First-principles data

Calculations on VFeRhPt (Pmmm) (at 6 GPa) with LAK (remark: doubtful) yield a density of states within about 0.2 eV of the Fermi level of 0.482 states/eV per atom, a mean Fermi velocity of 4.016 10⁵ m/s, a spin polarisation near the Fermi level of -70.09 % and a largest spin moment on one atom of 3.285 μB.

Calculations on Na$_{2}$ZnGeTe$_{4}$ (I-4, #82) with PET-OMat-S (machine-learned potential) (remark: without LO-TO splitting) yield a top optical phonon of 214 cm⁻¹.

With mBEEF, we obtain for Mg4GaPb5 (P4/mmm) (on the lattice of Mg4GaSn5) a density of states within about 0.2 eV of the Fermi level of 0.378 states/eV per atom.

Calculations on Hf2Nb2C3 (C2/m) with PET-MAD-S 1.6 (machine-learned potential) yield a bulk modulus of 194 GPa.

As measured, CrGa2S4 (spinel, Fd-3m) has a density of 4.31 g/cm³ (X-ray density). Calculations on the chromium gallium sulfide CrGa$_{2}$S$_{4}$ (P-3m1, #164) with rVV10 yield a lattice constant a of 3.721 Å, a lattice constant c of 12.15 Å, a density of 3.644 g/cm³ and a mean distance to the nearest neighbour of 2.349 Å.

With rVV10, we obtain for FeNi$_{2}$Ga intermetallic (P4/mmm, #123) (at 7.5 GPa) a volume of 11.5 Å³ per atom.

With PBEsol+D3, we obtain for C$_{18}$H$_{16}$S$_{2}$ (P2$_{1}$/c, #14) (at 1.5 GPa) a mean electron mass of 2.52 electron masses.

With r2SCAN+D3(BJ), we obtain for C$_{2}$H$_{8}$MgN$_{2}$O$_{4}$Te$_{2}$ (P2$_{1}$/c, #14) (at 8 GPa) (remark: doubtful) a hole mass (harmonic mean over directions) of 0.915 m_e.

Calculations on CrSn$_{12}$ intermetallic (Im-3, #204) with SevenNet-l3i5 (machine-learned potential) (remark: without LO-TO splitting) yield a top optical phonon of 140 cm⁻¹.

Calculations on SbGa$_{3}$Se$_{4}$Te$_{2}$ (Cm, #8) (+0.8% uniaxial strain along [100]) with r²SCAN (remark: doubtful) yield a hole mass (harmonic mean over directions) of 0.823 m_e.

With PET-MAD-S 1.6 (machine-learned potential), we obtain for Au$_{9}$Li intermetallic (Pmmm, #47) a volume of 17.4 Å³ per atom.

Calculations on the cesium iridium fluoride CsIrF$_{6}$ (R-3m, #166) (+1.5% uniaxial strain along [0001], other dimensions held) with vdW-DF-C09 yield a net moment of 0.25 μB per atom.

With GGA-PBEsol, we obtain for Sn$_{2}$Cd$_{3}$SeTe$_{4}$ (Cm, #8) a hole mass (harmonic mean over directions) of 0.432 m_e.

With rVV10, we obtain for CH4N2O (P21212) (remark: doubtful) a lattice constant a of 3.889 Å and a lattice constant b of 7.065 Å.

Calculations on Ga$_{4}$Al$_{3}$InAs$_{6}$Sb$_{2}$ (Cm, #8) (+2.4% uniaxial strain along [100]) with HSE06 yield a theoretical band gap of 0.93 eV.

With r²SCAN, we obtain for CoNi2Se4 (C2/m) (+0.5% biaxial strain in the (010) plane) a lattice constant a of 11.94 Å, a lattice constant b of 3.555 Å, a lattice constant c of 6.149 Å, a density of 7.138 g/cm³, a mean distance to the nearest neighbour of 2.388 Å and a shortest distance from Co to its first shell of neighbours of 2.419 Å.

As measured, C6H5ClN2 (P-1) has a = 6.617, b = 7.655, c = 8.35 Å (single crystal, 123 K, single-crystal X-ray diffraction, on the paper's own axes). With r2SCAN+D3(BJ), we obtain for C$_{6}$H$_{5}$ClN$_{2}$ (P-1, #2) (at 2 GPa) a lattice constant a of 6.011 Å, a lattice constant b of 6.991 Å, a lattice constant c of 7.955 Å, a density of 1.650 g/cm³, a mean distance to the nearest neighbour of 1.168 Å and a shortest distance from N to its first shell of neighbours of 1.062 Å.

With MACE-MPA-0 (machine-learned potential), we obtain for Sn3Ge2Si3 (P3m1) an elastic constant C44 of 26.17 GPa, a Poisson's ratio (Hill average) of 0.310, a Vickers hardness (empirical estimate) of 3.808 GPa, a longitudinal speed of sound in a polycrystal of 4.457 km/s, a transverse speed of sound in a polycrystal of 2.337 km/s and an elastic Debye temperature of 261.6 K.

Calculations on the cesium thallium gallium oxide Cs$_{3}$Tl$_{2}$GaO$_{6}$ (C2/m, #12) with HLE16 (remark: doubtful) yield a hole mass (harmonic mean over directions) of 2.289 m_e.

With MACE-MPA-0 (machine-learned potential), we obtain for Cd3MgS2Te2 (Pm) (remark: without LO-TO splitting) a top optical phonon of 299 cm⁻¹.

Calculations on AgPbSeF (P4/nmm) with vdW-DF3-opt1 yield an elastic Debye temperature of 207.3 K.

Calculations on TaPt$_{4}$Al$_{5}$ intermetallic (P4/mmm, #123) with HSE12s yield a density of states within about 0.2 eV of the Fermi level of 0.316 states/eV per atom.

With GGA-PBEsol, we obtain for VFe$_{3}$ intermetallic (Pm-3m, #221) (remark: doubtful) a density of states within about 0.2 eV of the Fermi level of 0.966 states/eV per atom, a mean Fermi velocity of 3.654 10⁵ m/s, a spin polarisation near the Fermi level of -34.64 %, a shear modulus (Hill average) of 106.9 GPa, a Young's modulus (Hill average) of 279.9 GPa and an elastic constant C11 of 316.8 GPa.

Calculations on Pb$_{2}$Sn$_{2}$SeS$_{3}$ (I4/mmm, #139) with PET-MAD-S 1.6 (machine-learned potential) (remark: without LO-TO splitting) yield a top optical phonon of 201 cm⁻¹.